{"compound": "Zn₄HfTi₃", "space_group": "P4/mmm", "method": "MACE-MPA-0 (machine-learned potential)", "formation energy per atom [eV atom⁻¹]": -0.19}
{"compound": "MoAs", "space_group": "P6̄m2", "system": "-1% uniaxial strain along [0001]", "method": "DFT (PBEsol)", "N(E) within ~0.2 eV of EF [states/eV per atom]": 0.465, "average electron speed at the Fermi level [10⁵ m/s]": 5.363, "intraband plasma frequency ωp (isotropic average) [eV]": 4.998, "basal-plane Drude plasma energy ħω_p [eV]": 4.763, "intraband plasma energy for polarisation parallel to the c axis [eV]": 5.440, "direction-averaged ρλ [10⁻¹⁶ Ω m²]": 12.09}
{"compound": "GaRuGe", "space_group": "F4̄3m", "method": "hybrid DFT (HSE06)", "cell volume per atom [A^3/atom]": 16.5}
{"compound": "Ga₃CuSc₂", "space_group": "P3m1", "method": "hybrid DFT (HSE06)", "cell volume per atom [A^3/atom]": 17.4}
{"compound": "MgZnO2", "space_group": "P4/mmm", "system": "-0.5% uniaxial strain along [110]", "method": "DFT (LDA)", "cell volume per atom [A^3/atom]": 9.2}
{"compound": "B-V2O5", "space_group": "C2/c", "system": "+4.5% biaxial strain in the (010) plane", "method": "DFT (LDA)", "computed bandgap [eV]": 1.24, "experiment": "unstrained V2O5 (Pmmn): optical gap 2.31 eV (powder, diffuse reflectance)"}
{"compound": "pyrite-type GeN₂", "system": "+1.5% biaxial strain in the (001) plane", "method": "r2SCAN+D3(BJ)", "computed lowest direct band-gap energy E_dir [eV]": 3.243}
{"compound": "Sc₄Sr₃O₉", "space_group": "R3̄m", "method": "rigid-ion Morse (force field)", "cell volume per atom [A^3/atom]": 14.2}